PtAs2 (space group Pa-3), Rh substituting for Pt, 1 in 8 by r2SCAN+rVV10 -> computed energy gap between occupied and unoccupied states 0.000 eV
TaNb2Sb (space group Ama2) by MACE-MPA-0 (machine-learned potential) -> mean atomic volume 18.7 A^3/atom
thortveitite-type In2Ge2O7 (space group C2/m), (110) surface, 10.5 Å film by vdW-DF2 -> computed min. direct gap 1.623 eV; vs lab value: bulk In2Ge2O7 (C2/m): band gap = 4.43 eV
Si4Ge3C (space group P-43m), neutral C interstitial, 32-atom cell by LDA -> DOS within ~0.4 eV of EF 0.203 states/eV per atom
alpha-CsCl by MACE-MPA-0 (machine-learned potential) -> maximum zone-centre vibrational frequency of the computational cell 109.0 cm-1
VNbO₄ (space group P4̄2₁m, No. 113), (100) face, 4.7 Å film by PBE -> mean distance to the closest neighbouring atom 1.867 Å, height difference between the highest and lowest nuclei in the film 4.500 Å, shortest interatomic distance 1.835 Å
TaW₂ (space group P3̄m1, No. 164) by revPBE -> DOS within ~0.2 eV of EF 0.454 states/eV per atom
NbWSe₄ (space group P6̄m2, No. 187), phosphorus at the selenium position (next to 3 W), 6.25% P by r2SCAN+rVV10 -> DOS within ~0.4 eV of EF 0.438 states/eV per atom
InGaAlN₃ (space group Cm, No. 8) by PET-OMat-S (machine-learned potential) -> GH 90.64 GPa, VRH Young's modulus 227.7 GPa, Poisson's ratio (Hill) 0.256, Vickers hardness (empirical model) 13.69 GPa, vL (polycrystal) 7.053 km/s, transverse sound velocity vt of the polycrystalline aggregate 4.039 km/s
CoAg, (11-20) film, about 8 Å thick, with Pd for the outermost Ag by PBEsol -> mean distance to the closest neighbouring atom 2.441 Å, thickness d from the bottommost to the topmost atom 6.813 Å, distance from a substituted site to the nearest host atom in the film 2.576 Å
LiCo2O4 (space group P2/m), neutral Li vacancy, 28-atom cell by PBE -> total spin magnetic moment of the cell 4.994 Bohr magnetons, largest local magnetic moment (spin contribution) 0.519 Bohr magnetons
α-Al₂O₃ (space group R3̄c, No. 167), (0001) face, 8.7 Å film by LDA -> ionization potential 7.07 eV
Pb₂ZrTiO₆ (space group Amm2, No. 38), (010) face, 12.0 Å film by MACE-MPA-0 (machine-learned potential) -> surface formation energy 0.64 J m-2
MgMnS2 (space group Pm), neutral Cu interstitial, 32-atom cell by LDA -> computed widest DOS gap near the Fermi level EF 0.580 eV, computed energy gap between occupied and unoccupied states 0.000 eV
galena (PbS) by PBEsol -> computed band gap 0.20 eV; vs lab value: band gap = 0.4 eV (298 K)
Li₂TaNbS₆ (space group R3, No. 146), neutral niobium antisite on the lithium site (site 2 of 2), 30-atom cell by r²SCAN (remark: doubtful: the moment doesn't fit the electron count, so bands are partly filled on this k-mesh) -> computed widest DOS gap near the Fermi level EF 0.425 eV, computed energy gap between occupied and unoccupied states 0.000 eV
Al, (0001) film, about 12 Å thick, with Ge for the outermost Al by revPBE -> workfunction 3.98 eV
CdSnSb₂ (space group R3m, No. 160), (112̄0) face, 9.4 Å film by MACE-MPA-0 (machine-learned potential) -> surface formation energy 0.30 J m-2
Hf₂ZrSe₃Te₃ (space group Cm, No. 8), sheet, 2 layers by optB88-vdW -> DOS within ~0.2 eV of EF 0.141 states/eV per atom
Na2Te (space group Pnma) by r²SCAN (remark: doubtful: it includes the strain energy of another functional's geometry) -> formation energy per atom -1.11 eV atom⁻¹; vs lab value: Na2Te (Fm-3m): formation enthalpy = -349.4 kJ/mol (298 K)
NiFe (space group C2/m, No. 12), (100) face, 16.2 Å film by PBE -> net magnetization 1.62 μB/atom
ZrGeO₄ (space group Cmmm, No. 65) by PBE -> computed min. direct gap 1.430 eV
Ga₄Te₂SeS (space group P3m1, No. 156), neutral sulfur antisite on the selenium site, 32-atom cell, from the pure elements by r2SCAN+D3(BJ) (remark: doubtful: it includes the strain energy of another functional's geometry) -> E_f -0.14 eV
Ge₂Si₃C₃Sn₂ (space group P3m1, No. 156) by PBE+D3 (remark: doubtful: it includes the strain energy of another functional's geometry) -> formation energy per atom 0.45 eV atom⁻¹
GeSi9 (space group R3m), neutral Ge vacancy, 40-atom cell by LDA (remark: doubtful) -> total spin magnetic moment of the cell 0.000 Bohr magnetons
InSbTe3 (space group R3m), sheet, 3 layers by optB88-vdW (remark: doubtful) -> DOS within ~0.2 eV of EF 0.166 states/eV per atom
In4P2AsSb (space group Cm), (010) surface, 10.9 Å film by PBEsol -> ionization potential 4.92 eV
beta-Sn₃N₄ (space group P6₃/m, No. 176), (0001) face, 6.9 Å film by HSEsol -> ionization potential 5.92 eV; vs lab value: Sn3N4 (Fd-3m): ionisation energy = 5.9 eV (film)
Fe4Ni (space group Fmmm), (010) surface, 6.0 Å film by PBEsol (remark: doubtful: it includes the strain energy of another functional's geometry) -> surface formation energy 2.97 J m-2
RuCoNi (space group P2₁/m, No. 11), (100) face, 8.7 Å film by PBE -> DOS within ~0.2 eV of EF 1.577 states/eV per atom, spin polarization P close to the Fermi level -17.75 %, largest local magnetic moment (spin contribution) 1.435 Bohr magnetons
Ge₂As₂Te₅ (space group P3̄m1, No. 164), neutral arsenic vacancy, 36-atom cell by rev-vdW-DF2 -> average displacement of first-nearest-neighbor atoms away from the defect site -0.021 Å, maximum host-atom displacement 0.317 Å
trigonal Te (space group P3221), neutral Te interstitial, 27-atom cell, from the pure elements by PBE+D4 (remark: doubtful) -> E_f 2.27 eV